Calculated properties

NbSiAs (space group No. 129) by PBEsol -> volume 16 A^3/atom; vs lab value: volume 16.04 Å³/atom (diffraction)
Cd4HgSeTe4 (space group I-4), +1.2% uniaxial strain along [110] by PET-MAD-S 1.6 (machine-learned potential) -> volume 34 A^3/atom
aluminum selenide (Al₂Se₃) (space group No. 9), biaxial ε_∥ = -2%, (001) plane by r²SCAN+rVV10 -> volume 24 A^3/atom; vs lab value: unstrained Al2Se3 (Cc): volume 24.63 Å³/atom (diffraction)
indium antimonide (InSb), ε_[110] = +2%, uniaxial by r²SCAN -> volume 36 A^3/atom; vs lab value: unstrained InSb (F-43m): volume 34.12 Å³/atom (diffraction)